Simulation summary

Within rSCAN, Ti$_3$PtSi$_4$ in Pm (uniaxial [001] strain of -1.5%) is found to have a DOS near E$_F$ (about ±0.2 eV) of 0.577 states/eV per atom.
Within HSE06+D3, ZrS$_2$ in P6$_3$mc ((0001)-plane biaxial strain: +1%) is found to have a (0001) out-of-plane strain of -0.481 %.
ordered In$_{0.75}$Ga$_{0.25}$Bi in R-3m was studied in r²SCAN, where its D$_{calc}$ equals 8.792 g/cm^3, its avg. NN distance r$_{NN}$ equals 3.061 Å, its lattice parameter along the a axis equals 4.392 Å, its lattice parameter c equals 42.40 Å and its ⟨d$_{NN}$⟩ (Bi site, 6-fold coordination) equals 3.092 Å.
Within r²SCAN, CeAuGe in P6$_3$mc ((11-20)-plane biaxial strain: -1.6%) is found to have a net magnetization of 0.33 Bohr magnetons per atom.
Within LDA, Ti2SnSe6 in P-31m (remark: doubtful: it includes the strain energy of another functional's geometry) is found to have a formation energy per atom of -0.79 eV per atom.
Within rSCAN, ordered Al$_{0.6}$In$_{0.4}$N in Immm (in the unit cell of Sc$_3$In$_2$N$_5$) is found to have a harmonic mean of the directional hole effective masses of 0.639 m₀.
beta-tridymite SiO$_2$ in P6$_3$/mmc was studied in HSE, where its volume equals 16.9 Å³/atom. Experimentally, it has a volume of 15.23 Å³/atom (diffraction).
Ni2In-type CaH$_2$ in P6$_3$/mmc (starting from the P63/mmc structure) was studied in HSE, where its calculated VBM–CBM gap equals 1.53 eV.